Computed values

AlB₂N₂P [#119]
functional: PET-OMat-S (machine-learned potential)
elastic constant C44: 187.4 GPa
Poisson's ratio (Hill average): 0.177
Vickers hardness (empirical estimate): 25.09 GPa
longitudinal speed of sound in a polycrystal: 11.59 km/s
transverse speed of sound in a polycrystal: 7.262 km/s
elastic Debye temperature: 1126 K

AuCaF₅ [#2], -0.5% biaxial strain in the (001) plane
functional: DD-RSH-CAM
calculated band gap: 8.86 eV

CsRbGeBr4 [I4mm], +2% biaxial strain in the (110) plane, other dimensions held
functional: r²SCAN
remark: without LO-TO splitting
top optical phonon: 129 cm⁻¹

As₆Mg₄TaV [#8]
functional: revM11
calculated smallest direct gap: 5.484 eV

BCu₂Se₄Tl [#82]
functional: HSE
calculated band gap: 1.02 eV

Cd3Zn4Se7 [R3m]
functional: GGA-PBEsol
volume: 24.7 Å³ per atom

YScSe2 [R-3m]
functional: GGA-PBEsol
energy of formation: -1.76 eV per atom

double perovskite Ba₂O₆SbSc, +1.5% biaxial strain in the (001) plane
functional: GGA-PBEsol
lowest optical phonon at the zone centre (negative if imaginary): 90.89 cm⁻¹
mean electronic relative permittivity: 4.624
long-wavelength refractive index (mean over directions): 2.150
birefringence (extraordinary less ordinary index): 0.006

Cd₃HgSTe₃ [#6], at 1.5 GPa
functional: r2SCANh
volume: 31.5 Å³ per atom

RbLaPbF6 [P3], on the lattice of CsLaPbF6
functional: r2SCANh
calculated band gap: 6.42 eV

Ca4Ru [Pm-3m]
functional: GGA-PBEsol
bulk modulus: 29 GPa

beta-mercury sulfide [#216], +3.6% shear strain between [110] and [001]
functional: rMS-RPBEl
calculated band gap: 0.00 eV
experiment: HgS (F-43m): optical gap 0.54 eV (film, absorption edge from transmission and reflection)

Al2B3N5 [I-4m2], at 2.5 GPa
functional: rMS-RPBEl
volume: 7.6 Å³ per atom

CoMn [#221]
functional: r²SCAN
remark: without LO-TO splitting
top optical phonon: 279 cm⁻¹

BaGa₂Ge₂ [#139], on the lattice of BaSn2Ge2
functional: GGA-PBEsol
resistivity times mean free path, ρλ (along c): 21.77 10⁻¹⁶ Ω m²

CsRbTe [#129], +1.5% biaxial strain in the (001) plane
functional: GGA-PBEsol
volume: 54.2 Å³ per atom

AtCl₂Li₃ [#44], +2.4% biaxial strain in the (001) plane, other dimensions held
functional: HISS
calculated smallest direct gap: 4.570 eV

La2Ru2GeSi [P4mm], at 4 GPa
functional: MS-PBEl
density of states within about 0.2 eV of the Fermi level: 0.742 states/eV per atom

B₂Na₂O₆Zr [#166]
functional: MACE-MPA-0 (machine-learned potential)
remark: without LO-TO splitting
top optical phonon: 1172 cm⁻¹

As₄CdGe₂Mg [#82], at 3 GPa
functional: HSE
calculated smallest direct gap: 1.321 eV

Cl₂MnO₂Sr₂ [#139], +1.6% uniaxial strain along [001], other dimensions held
functional: r²SCAN
mean distance to the nearest neighbour: 2.442 Å
shortest distance from Mn to its first shell of neighbours: 2.076 Å
longest distance from Mn to its first shell of neighbours: 2.076 Å

Ga₄HfSc₃Ta₄ [#107]
functional: GGA-PBEsol
calculated band gap: 0.00 eV

Nb₂TaZr [#225]
functional: PBEsol+DMFT
largest lasting moment of a d shell in the paramagnet: 0.193 μB
largest instantaneous moment of a d shell: 1.768 μB
mass enhancement of the quasiparticles: 1.082

ZrTi2S3Se3 [P3m1]
functional: rVV10
lowest optical phonon at the zone centre (negative if imaginary): 24.08 cm⁻¹